Computed values

formula; space group; system; theory; remark; result; measured
α-Pt2Si; -; +2.4% (100) biaxial strain; PET-OMAD-S (machine-learned potential); doubtful; "E(ε) − E(0) 9.825 meV per atom; mean in-plane normal stress in the tension-positive convention 3.927 GPa"; -
1T-HfS2; P-3m1; at 8 GPa; DFT-PBEsol; -; computed direct band gap 1.312 eV; -
PbSi7; Cm; -; DFT-PBEsol; without LO-TO splitting; highest Γ-point phonon frequency 500 cm-1; -
strontium zinc phosphide (SrZn2P2); I4/mmm; -; SOGGA11; without LO-TO splitting; highest Γ-point phonon frequency 271 cm-1; SrZn2P2 (P-3m1): highest zone-centre phonon = 313 cm⁻¹ (film, Raman)
Ti3Cu4; I4/mmm; +2% biaxial strain in the (001) plane; PET-OMat-S (machine-learned potential); -; "E(ε) − E(0) 7.105 meV per atom; mean in-plane normal stress in the tension-positive convention 3.987 GPa"; -
Y2SiMoO8; I-4; under biaxial strain of +2.4% in the (001) plane, other dimensions fixed; DFT-HSE06; -; computed band-gap energy 3.61 eV; -
orthorhombic tridymite (SiO2); C2221; -1% biaxial strain in the (100) plane; PET-OMAD-S+D3(BJ) (machine-learned potential); -; volume 14.0 A^3/atom; unstrained SiO2 (C2221): volume = 15.08 Å³/atom (diffraction)
zirconium vanadium copper nitride (ZrV2CuN); P4/mmm; -; DFT-HSE06; -; "electronic density of states near the Fermi level (within about 0.2 eV) 0.400 states/eV per atom; C11 255.4 GPa; C12 317.2 GPa; C13 65.78 GPa; C33 423.0 GPa; C44 35.69 GPa"; -